Calculated properties

- monoclinic Rb₃BAs₂ (space group C2/c), under 3 GPa pressure: DFT-LDA V/N 28.3 Å3/atom; vs lab value: Rb3BAs2 (C2/c) at ambient pressure: volume 34.62 Å³/atom (diffraction)
- monoclinic LaPbO₂Cl (space group P2₁/m): DFT (r2SCAN) enthalpy of formation -2.59 eV per atom
- cubic FrKTiCl₆ (space group F-43m): PET-MAD-S 1.6 (machine-learned potential) longitudinal wave speed cL in a polycrystal 2.814 km/s, transverse sound velocity vt of the polycrystalline aggregate 1.477 km/s, Debye temperature from elastic constants 160.2 K
- scheelite-type lead tungsten oxide (space group I4₁/a): DFT-LDA (remark: doubtful: it includes the strain energy of another functional's geometry) enthalpy of formation -2.16 eV per atom; vs lab value: formation enthalpy -1121 kJ/mol (298 K, Kubaschewski's thermochemical tables)
- orthorhombic Na₅H₄Cl (space group Immm): SOGGA B0 24 GPa
- triclinic Rb₂InBiBr₅Cl (space group P1): DFT (PBEsol) (remark: doubtful) one-third of the trace of the high-frequency dielectric tensor 5.070, isotropically averaged refractive index n(λ → ∞) 2.252
- tetragonal CaZnPb₂As₄ (space group I-4): DFT (r2SCAN) V/N 30.2 Å3/atom
- rhombohedral BeZn₃Se₄ (space group R3m): DFT (PBEsol) V/N 21.0 Å3/atom
- orthorhombic hydrogen fluoride (space group Cmc2₁), under 1 GPa pressure: HSE06+D3 (remark: doubtful: two programs disagree under rVV10) unit-cell edge length a 4.997 Å, cell length b 3.225 Å
- orthorhombic In₂Ga₂P₃As (space group Cmm2): PET-OMAD-S (machine-learned potential) Tr(κL)/3 at 300 K 24.94 W/(m K), average lattice thermal conductivity of the isotopically pure crystal at 300 K 25.19 W/(m K)
- hexagonal-diamond germanium, initial structure: lonsdaleite: r²SCAN+D3(BJ) V/N 22.6 Å3/atom; vs lab value: Ge (Fd-3m): volume 22.64 Å³/atom (298 K, diffraction)
- tetragonal AgCuAlGaTe₄ (space group I-4): PET-OMat-S+D3(BJ) (machine-learned potential) V/N 28.5 Å3/atom
- triclinic BaBSe₃ (space group P1), lattice parameters set to BaBS₃ values: hybrid DFT (HSE06) calculated minimum vertical band gap 1.808 eV
- CuAu-type copper indium selenide, -3% (001) biaxial strain: DFT (r2SCAN) strain energy Es 9.648 meV atom⁻¹, mean in-plane stress σ∥ (positive = tensile) -2.151 GPa
- MnCo2Al (space group Fm-3m), +1.2% biaxial strain in the (111) plane: DFT (PBEsol) magnetic moment per atom 1.00 μB per atom; vs lab value: unstrained MnCo2Al (Fm-3m): saturation moment per atom 1 μB
- monoclinic vanadium(V) sulfide (space group C2/c): DFT (r2SCAN) magnetic moment per atom 0.57 μB per atom
- hexagonal KNbS₂ (space group P-6m2): hybrid DFT (HSE06) calculated energy band gap 1.31 eV
- triclinic TlHGeF₆ (space group P1): SevenNet-0 (machine-learned potential) softest optical mode frequency at q = 0 (negative if unstable) 41.37 cm^-1
- Sr4TiSnO8 (space group C2/m): SevenNet-0 (machine-learned potential) enthalpy of formation -2.76 eV per atom
- tetragonal ordered In₀.₄Ga₀.₆N (space group I-4m2): DFT (PBEsol) (remark: without LO-TO splitting) maximum zone-center phonon frequency (no LO-TO splitting) 653 cm^-1
- tetragonal strontium titanium trioxide (space group I4/mcm), under +1.2% shear between [110] and [001]: hybrid DFT (HSE06) calculated minimum vertical band gap 3.376 eV, strain energy Es 0.634 meV atom⁻¹, shear stress 1.412 GPa; vs lab value: unstrained SrTiO3 (perovskite, I4/mcm): band gap 3.26 eV (single crystal, 3 K, optical absorption)
- tetragonal Hf₂TiN₃ (space group I4/mmm): HISS density of electronic states g(E) within roughly 0.2 eV on either side of the Fermi level 0.267 states/eV per atom
- 4H-zinc monosulfide, under 7.5 GPa pressure: HSE12s calculated minimum vertical band gap 3.995 eV; vs lab value: ZnS (4H, P63mc) at ambient pressure: band gap 3.85 eV
- tetragonal Ba₂CrVSO₅ (space group I4mm): PBEsol+SOC (remark: not the ground state) magnetic moment per atom 0.30 μB per atom